Calculated properties

According to r²SCAN, RbTlH2S2 (space group Pm) has a high-frequency dielectric constant ε∞ (r2SCAN) of 3.85.

In the lab, PdGe (Pnma) shows a volume of 15.75 Å³/atom (diffraction). According to a learned potential, at 300 K with vibrations, on a structure that the potential relaxed and DFT didn't, PdGe (palladium monogermanide) (space group Pnma) has a MLIP atomic volume at 300 K with phonon contributions of 15.88 Å³ per atom.

At the optB86b-vdW level, ordered Hg₀.₅Cd₀.₅O (space group C2/m) shows a ρ_calc of 8.86 g/cm3 and an E_hull (compound itself excluded from the hull) of -13 meV/atom.

At the DD-r2SCANH with spin-orbit coupling level, BaSn₃S₄ (space group R3m) shows an offset of the lowest direct gap above the band gap computed with DD-r²SCANH of 0.00 eV.

According to r²SCAN, Lu₃GaZr₂F₂₀ (space group C2/c) has a magnetic moment per atom of 0.00 μB per atom.

According to r²SCAN, TiPN₃ (space group Cmcm) has a cell volume per atom of 9.2 Å³ per atom.

At the DD-RSH-CAM with spin-orbit coupling level, LiTl₂GaF₆ (space group Fm3̄m) shows a calculated band-gap energy of 6.63 eV.

According to r²SCAN, CsNaZrO₃ (space group I4mm) has a magnetic moment per atom of 0.00 μB per atom.

According to r²SCAN, LiZnGa (space group P-6m2) has a width of the photon-energy range with indefinite permittivity of 0.00 eV, a metric chroma (C*) of 4, a L* of 83, a red–green coordinate a* of 1, a CIELAB b* of -4 and a smallest eigenvalue of the plasma frequency tensor of 6.34 eV.

At the r²SCAN level, anti-K2NiF4-type Ba₄Bi₂O shows a cell volume per atom of 37.6 Å³ per atom.

Experimentally, Na2Ca(SO4)2 (C2/c) has a density of 2.8 g/cm³ (glauberite, specific gravity). According to r²SCAN, glauberite sodium calcium sulfate has a ρ_calc of 2.82 g/cm3, an E_hull (compound itself excluded from the hull) of 0 meV/atom and a cohesive energy Ec of 4.69 eV atom⁻¹.

According to r²SCAN, FeSi-type PtGa has a r2SCAN electron-phonon resistivity at 300 K in the lowest-resistivity direction of 28.27 uOhm cm, a resistivity ratio of the least conductive to the most conductive direction at the r2SCAN level of 1, an electron-phonon resistivity at 77 K in the Ziman approximation of 5.50 uOhm cm, a phonon-limited temperature coefficient of resistivity α (r2SCAN, 300 K) of 0.349 % per K, a Drude momentum relaxation time at T = 300 K calculated with r²SCAN of 15.9 fs and a plasma energy ħω_p (r2SCAN) of 3.30 eV.